Simulation summary

* monoclinic MgBe2Se3 (Cc, No. 9): Boltzmann equation in r2SCAN share of the lattice thermal conductivity that is tunnelling between modes at 300 K by the Boltzmann equation in r2SCAN 0.98 %, ratio of the best direction's lattice thermal conductivity to the worst's at 300 K by the Boltzmann equation in r2SCAN 1.06, lattice thermal conductivity in its worst direction at 300 K by the Boltzmann equation in r2SCAN 18.92 W/(m K), mean width of the phonons, as a share of their frequency, at 300 K by the Boltzmann equation in r2SCAN 0.60 %, mean lattice thermal conductivity at 300 K by the Boltzmann equation in r2SCAN 19.37 W/(m K), mean lattice thermal conductivity in r2SCAN at 300 K in grains of 20 nm 4.18 W/(m K)
* monoclinic SbTeSe (C2/m, No. 12): r2SCAN+rVV10 energy of formation -0.15 eV/atom
* kesterite Cu2ZnSnSe4: HSE06 with spin-orbit coupling computed band gap 0.73 eV; vs lab value: band gap = 0.95 eV (tetragonal (kesterite or stannite), 300 K, spectroscopic ellipsometry)
* CsCl-type DyCd, (110)-oriented surface: DFT (r2SCAN) work function 3.70 eV
* trigonal Zr2TiC3 (P-3m1, No. 164), (10-12)-oriented surface: DFT (r2SCAN) work function 4.18 eV
* rhombohedral Ti3Co4Ga (R-3m, No. 166): DFT (r2SCAN) largest atomic moment 1.30 μB, magnetisation 0.34 T, size of the spin polarisation at Fermi level 100 %, lead of parallel spins over the best other order 67 meV per magnetic atom
* SrSb3O7 (Pnma): DFT (r2SCAN) density 5.34 g/cm³, energy above competing phases 252 meV/atom, cohesive energy 4.33 eV/atom, states at Fermi level 0.09 per eV per atom
* orthorhombic Pb(BF4)Cl (Pmn21, No. 31), (010)-oriented surface: r2SCAN+rVV10 surface energy 0.37 J/m2
* hexagonal KZnAs (P63/mmc, No. 194): Boltzmann equation in the hybrid HSE06 share of the lattice thermal conductivity that is tunnelling between modes at 300 K by the Boltzmann equation in HSE06 2.01 %, ratio of the best direction's lattice thermal conductivity to the worst's at 300 K by the Boltzmann equation in HSE06 3.34, lattice thermal conductivity in its worst direction at 300 K by the Boltzmann equation in HSE06 1.32 W/(m K), mean width of the phonons, as a share of their frequency, at 300 K by the Boltzmann equation in HSE06 2.22 %, mean lattice thermal conductivity in HSE06 at 300 K 3.39 W/(m K)
* rhombohedral KOsF6 (R-3, No. 148): r2SCANh volume 14.6 Å³/atom; vs lab value: volume = 15.14 Å³/atom (diffraction)
* hexagonal LiGaGe (P63mc, No. 186): r2SCAN+rVV10 density 4.90 g/cm³, energy above competing phases 6 meV/atom, cohesive energy 3.22 eV/atom, states at Fermi level 0.01 per eV per atom; vs lab value: density = 4.84 g/cm³ (hexagonal, from lattice constants)
* tetragonal CuCd2GaTe4 (I-4, No. 82), temperature: 300, bands: hse06, carriers: holes, doping: 19: perturbation theory (r2SCAN) electronic permittivity, as AMSET was given it 9.4